DFT results

| Compound | Symmetry | Case | measured | Functional | V/N [Å3/atom] |
|---|---|---|---|---|---|
| Ca2CuO3 | Immm | - | volume = 12.56 Å³/atom (diffraction) | DFT (PBEsol) | 12.2 |
| Sr3HfTiO7 | I4mm | -1.2% biaxial strain in the (001) plane | - | DFT (PBEsol) | 13.5 |
| PbSnPF | Amm2 | at 1 gigapascals | - | DFT (PBEsol) | 21.8 |
| pyrite-type PdSe2 | - | - | PdSe2 (Pbca): volume = 21.20 Å³/atom (diffraction) | r2SCAN+rVV10 | 19.9 |
| InGa3Al2As6 | P3m1 | - | - | MACE-MPA-0 (machine-learned potential) | 24.5 |
| CuGaAsBr | I212121 | uniaxial strain ε = -1.5% along [100] | - | PW91 | 25.0 |
| LaSnAlTiO6 | F-43m | uniaxial strain ε = -1.2% along [001] | - | DFT (PBEsol) | 11.3 |
| AuCuSnSb | P3m1 | - | - | PET-MAD-S 1.6 (machine-learned potential) | 21.1 |
| IrCuAl4 | P4/mmm | - | - | DFT (PBEsol) | 16.5 |
| RuO4 | C2/c | at 4 gigapascals | - | PET-OMat-S+D3(BJ) (machine-learned potential) | 13.2 |
| PbCdSn2S4 | C2/m | ε_biax = -2.25% in the (100) plane | - | DFT (LDA) | 22.3 |
| Ti3CN2 | P-3m1 | - | - | DFT (r2SCAN) | 9.7 |